DFT results

At the DFT (r2SCAN) level, GeSi$_2$ (space group I4$_1$/amd) (pressure: 1.5 GPa) (remark: without LO-TO splitting) shows a highest optical phonon frequency at Γ of 499 cm^-1. At the DFT-PBEsol level, Sr$_3$As$_2$ (strontium arsenide) (space group P$\bar{3}$m1) (remark: without LO-TO splitting) shows a highest optical phonon frequency at Γ of 159 cm^-1. According to SevenNet-l3i5 (machine-learned potential), GaAlB$_2$N$_4$ (space group Cm) (remark: without LO-TO splitting) has a highest optical phonon frequency at Γ of 964 cm^-1. According to hybrid DFT (HSE06), γ-cesium lead iodide ((001) in-plane biaxial strain of +1%, no out-of-plane cell relaxation) (remark: without LO-TO splitting) has a highest optical phonon frequency at Γ of 113 cm^-1. At the DFT-PBEsol level, GaNbO4 (space group P2/c) (remark: without LO-TO splitting) shows a highest optical phonon frequency at Γ of 806 cm^-1. At the hybrid DFT (HSE06) level, Hf$_2$VN$_3$ (space group Immm) (remark: without LO-TO splitting) shows a highest optical phonon frequency at Γ of 584 cm^-1. At the DFT (r2SCAN) level, chalcopyrite CuBSe$_2$ (space group I$\bar{4}$2d) (uniaxial [001] strain of -3%) (remark: without LO-TO splitting) shows a highest optical phonon frequency at Γ of 591 cm^-1. According to hybrid DFT (HSE06), Hg3PtSn8 (space group Pm-3m) (on the lattice of Zn3PtSn8) (remark: without LO-TO splitting) has a highest optical phonon frequency at Γ of 158 cm^-1. According to DFT-PBEsol, SrNi$_2$As$_2$ (space group I4/mmm) ((100) in-plane biaxial strain of +3%, no out-of-plane cell relaxation) (remark: without LO-TO splitting) has a highest optical phonon frequency at Γ of 234 cm^-1. According to DFT (LDA), CsCl-type CoSi (space group Pm-3m) (-2.25% biaxial strain in the (001) plane) (remark: without LO-TO splitting) has a highest optical phonon frequency at Γ of 300 cm^-1. In experiments on unstrained CoSi (B20 cubic, P213), the highest zone-centre phonon is 423.4 cm⁻¹ (single crystal, 40 K, inelastic neutron scattering). According to DFT-PBEsol, rock-salt ScSe (space group Fm-3m) (+1.5% biaxial strain in the (110) plane, other dimensions held) (remark: without LO-TO splitting) has a highest optical phonon frequency at Γ of 236 cm^-1. At the DFT (r2SCAN) level, CaRh$_2$O$_6$ (space group P$\bar{3}$1m) (remark: doubtful; without LO-TO splitting) shows a highest optical phonon frequency at Γ of 644 cm^-1. According to HSE06+D3(BJ), IF3 (space group Cmc21) (at 4 GPa) (remark: without LO-TO splitting) has a highest optical phonon frequency at Γ of 639 cm^-1. At the DFT-PBEsol level, Mg$_5$Zr$_3$ (space group I4/mmm) (remark: without LO-TO splitting) shows a highest optical phonon frequency at Γ of 277 cm^-1. According to DFT (r2SCAN), AgC$_2$N$_3$ (silver dicyanamide) (space group Pnma) (remark: without LO-TO splitting) has a highest optical phonon frequency at Γ of 2353 cm^-1. At the optPBE-vdW level, Hf$_2$RhZn (space group Fm$\bar{3}$m) (remark: without LO-TO splitting) shows a highest optical phonon frequency at Γ of 162 cm^-1. At the DFT-PBEsol level, Sc3PdAl3Si2 (space group P-62m) (remark: without LO-TO splitting) shows a highest optical phonon frequency at Γ of 372 cm^-1. At the Stillinger-Weber (force field) level, Cd$_3$HgSe$_2$Te$_2$ (space group P3m1) (remark: without LO-TO splitting) shows a highest optical phonon frequency at Γ of 246 cm^-1. According to r2SCAN+D3(BJ), AlGaSnI$_6$ (space group R3) (+1% axial strain along [1$\bar{1}$00] at fixed cross-section) (remark: without LO-TO splitting) has a highest optical phonon frequency at Γ of 374 cm^-1. At the DFT (r2SCAN) level, ordered Cd$_{0.5}$Zn$_{0.5}$S (space group R3m) (remark: without LO-TO splitting) shows a highest optical phonon frequency at Γ of 338 cm^-1. According to DFT-PBEsol, GaAl$_2$P$_2$Sb (space group Imm2) (remark: without LO-TO splitting) has a highest optical phonon frequency at Γ of 413 cm^-1. At the MACE-MPA-0 (machine-learned potential) level, Mg$_2$Sc$_3$Cu (space group P4/mmm) (remark: without LO-TO splitting) shows a highest optical phonon frequency at Γ of 230 cm^-1. According to DFT (LDA), L10 CoPt (space group P4/mmm) (remark: without LO-TO splitting) has a highest optical phonon frequency at Γ of 234 cm^-1. At the DFT (r2SCAN) level, CaPtNiSi2 (space group I-4m2) (remark: without LO-TO splitting) shows a highest optical phonon frequency at Γ of 390 cm^-1. At the DFT-PBEsol level, RhIn$_2$ (space group Cmc2$_1$) (remark: without LO-TO splitting) shows a highest optical phonon frequency at Γ of 228 cm^-1. At the DFT (r2SCAN) level, CaZrPbO$_5$ (space group P$\bar{1}$) (uniaxial [100] strain of +2.4%) (remark: without LO-TO splitting) shows a highest optical phonon frequency at Γ of 699 cm^-1. At the MACE-MPA-0 (machine-learned potential) level, SnHg3Se2Te2 (space group Fmm2) (remark: without LO-TO splitting) shows a highest optical phonon frequency at Γ of 117 cm^-1. According to HSE06+D3(BJ), C5P4 (space group R3c) (remark: without LO-TO splitting) has a highest optical phonon frequency at Γ of 1603 cm^-1. At the DFT-PBEsol level, NaTlZnS2 (space group C2/m) (on the lattice of NaTlCdS2) (remark: without LO-TO splitting) shows a highest optical phonon frequency at Γ of 270 cm^-1. According to DFT-PBEsol, Ga$_2$AlP$_2$As (space group P$\bar{3}$m1) (remark: without LO-TO splitting) has a highest optical phonon frequency at Γ of 275 cm^-1. At the r2SCAN+D3(BJ) level, ZrPtS3Te (space group P3m1) (-1% biaxial strain in the (0001) plane) (remark: without LO-TO splitting) shows a highest optical phonon frequency at Γ of 338 cm^-1. According to DFT (r2SCAN), KNaAg2C4N4 (space group P2/m) (at 4 GPa) (remark: without LO-TO splitting) has a highest optical phonon frequency at Γ of 2218 cm^-1.